| compound | space group | lab value | theory | volume [Å³ per atom] |
|---|---|---|---|---|
| epsilon-ferric oxide | - | volume = 10.56 Å³/atom (diffraction) | r²SCAN+U+rVV10 | 11 |
| Sc2InGa | P4/mmm | - | DFT-r2SCAN | 20 |